Al2GaAs3 [I-4m2], +2% uniaxial strain along [001] by PBEsol → volume 23 Å^3/atom
Cu2La [P6/mmm] by PBEsol → volume 20 Å^3/atom; vs expt.: volume 20.81 Å³/atom (diffraction)
Ge2In2Te5 [P-3m1] by rVV10 → volume 31 Å^3/atom
ReMo3S5Se3 [P3m1] by r2SCAN+D3(BJ) → volume 19 Å^3/atom